First-principles data

CoF$_4$ (Cmce) by r²SCAN → enthalpy of formation -1.72 eV atom⁻¹
IK$_2$LaO$_6$ (P6$_3$/mmc) by r²SCAN → enthalpy of formation -1.74 eV atom⁻¹
Ba$_2$LiMg$_3$ (P6$_3$/mmc) by r²SCAN → enthalpy of formation -0.06 eV atom⁻¹
trigonal EuNb2VN4 (P-3m1) by r²SCAN → enthalpy of formation -1.26 eV atom⁻¹
B$_{11}$C$_3$Li$_2$ (Cm) by r²SCAN → enthalpy of formation -0.10 eV atom⁻¹
H$_2$MgO$_2$ (Pna2$_1$) by r²SCAN+rVV10 → enthalpy of formation -1.86 eV atom⁻¹; vs experimental value: H2MgO2 (P-3m1): formation enthalpy = -924.3 kJ/mol (at 298 K)
Li$_3$Zn (Fm$\bar{3}$m) by GGA-PBE → enthalpy of formation -0.10 eV atom⁻¹
Ag$_2$Cu$_3$Tm (R3m) by r²SCAN → enthalpy of formation -0.19 eV atom⁻¹
Se$_2$SnTl$_2$ (P$\bar{3}$m1) by r²SCAN+rVV10 → enthalpy of formation -0.42 eV atom⁻¹
Ba2ScSbO6 (Fm-3m) by r²SCAN → enthalpy of formation -2.96 eV atom⁻¹
F$_{13}$K$_3$V$_4$ (I4/mmm) by r²SCAN+U → enthalpy of formation -3.09 eV atom⁻¹
Cu$_2$LiSe$_4$Ta (P$\bar{4}$2m) by r²SCAN → enthalpy of formation -0.79 eV atom⁻¹
Fe3CrO6 (R-3) by r²SCAN+U → enthalpy of formation -1.87 eV atom⁻¹
α-F$_4$OU by r²SCAN → enthalpy of formation -3.46 eV atom⁻¹; vs experimental value: F4OU (phase not stated): formation enthalpy = -1924.6 kJ/mol (298.15 K)
Ag$_5$As$_2$O$_8$ (P$\bar{4}$) by r²SCAN → enthalpy of formation -0.74 eV atom⁻¹
Mn3N2 (I4/mmm), no spin by GGA-PBE → enthalpy of formation 0.01 eV atom⁻¹; vs experimental value: Mn3N2 (I4/mmm): formation enthalpy = -194 kJ/mol (give or take 0.016, for the composition Mn₃N₁.₉₅, by oxide melt solution calorimetry)
Ga$_2$Pr (P6/mmm) by r²SCAN → enthalpy of formation -0.81 eV atom⁻¹; vs experimental value: formation enthalpy = -207.9 kJ/mol, or -0.7182 eV/atom (high-temperature direct synthesis calorimetry)
Sr3Sm2Zr4F28 (I-42m) by PBE0 → enthalpy of formation -4.05 eV atom⁻¹
monoclinic KBiP2S6 (P2_1) by r²SCAN+rVV10 → enthalpy of formation -0.64 eV atom⁻¹
LuPd (Pnma), no spin by r²SCAN → enthalpy of formation -0.95 eV atom⁻¹
H$_4$La$_2$Li (I4/mmm) by r²SCAN → enthalpy of formation -0.50 eV atom⁻¹
Rb4Pb4Sn5 (I4mm) by r²SCAN → enthalpy of formation -0.27 eV atom⁻¹
MgZnSe2 (I-42d) by r²SCANh → enthalpy of formation -1.19 eV atom⁻¹
BiF$_5$ (C222$_1$) by r²SCAN+D4 → enthalpy of formation -1.96 eV atom⁻¹